Calculated properties

Calculations on orthorhombic CoPd₃Ni₂ (Amm2) (+2% biaxial strain in the (001) plane) with PBEsol yield a lattice constant a of 4.383 Å, a lattice constant b of 2.697 Å, a lattice constant c of 13.21 Å, a density of 10.54 g/cm³, a mean distance to the nearest neighbour of 2.521 Å and a shortest distance from Pd to its first shell of neighbours of 2.510 Å. With PBE, we obtain for monoclinic aluminium tantalate (C2/m) (-1.5% biaxial strain in the (001) plane) a lattice constant a of 12.08 Å, a lattice constant b of 3.755 Å, a lattice constant c of 6.568 Å, a density of 6.355 g/cm³, a mean distance to the nearest neighbour of 1.864 Å and a shortest distance from O to its first shell of neighbours of 1.821 Å. As measured, AlTaO4 (C2/m) has a = 12.135, b = 3.776, c = 6.449 Å (database entry for the structure in Z. Anorg. Allg. Chem. 596, on the paper's own axes). As measured, unstrained AlTaO4 (alumotantite, Pbcn) has a density of 7.47 g/cm³. Calculations on trigonal GaAl₂P₃ (P3m1) with PBE yield a lattice constant a of 3.894 Å, a lattice constant c of 9.534 Å, a density of 2.873 g/cm³ and a mean distance to the nearest neighbour of 2.382 Å. Calculations on Ta3VSe10 (Amm2) (at 0.5 GPa) with r²SCAN yield a lattice constant a of 8.632 Å, a lattice constant b of 8.674 Å, a lattice constant c of 11.80 Å, a density of 5.200 g/cm³, a mean distance to the nearest neighbour of 2.359 Å and a shortest distance from Se to its first shell of neighbours of 2.268 Å.